crystal  space group  case  method  remark  net moment [μB/atom]  experiment
Nd₂Au₂GaBi  P-6m2, #187  -  r2SCAN  -  1.22  -
MgCuCl₄  -  sheet  HSE06  -  0.17  -
Fe₂AlO₄ spinel  -  applied [001]–[110] shear of +3.6%  PBE+U  -  1.29  -
cubic potassium hexafluoromanganate  -  -  PBE0  -  0.33  -
H₁₂CuSnN₂O₆  P-1, #2  biaxial ε∥ = +1.5%, (100) plane  rev-vdW-DF2  -  0.05  -
CdNi₃O₄  Pm-3m, #221  -  LDA  doubtful  0.00  -
ordered AgCoAl₀.₅Ga₀.₅O₃  Pmm2, #25  (001)-plane biaxial strain: +2.4%, cell clamped out of plane  PBE  not the ground state  0.52  -
LiMnAs  P4/nmm  +1% biaxial strain in the (001) plane, other dimensions held  PBEsol  -  0.00  -
CoPtAl₂  P4/mmm, #123  -  PBE  -  0.19  -
RbAgMnO3  Pna21  -  r2SCAN  -  0.50  -
Fe₃PtNi₄  P4/mmm, #123  -0.5% strain applied along the [001] axis  PBEsol  -  1.42  -
RbAgNiF₅  Imma, #74  -  PBE+U  -  0.12  -
NiTiO3  R3c  -  PBE  -  0.00  NiTiO3 (R-3): saturation moment per atom = 0.446 μB (in a saturating field, 1.5 K, pulsed-field magnetisation)
TiVO₄  Pnc2, #30  -1% strain applied along the [001] axis  r2SCAN  -  0.17  -
SrCeH6  R-3m  +3.38% shear strain between [0001] and [1-100]  PBEsol  -  0.02  -
NiPt₆Si  P4/mmm, #123  -  PBE  -  0.00  -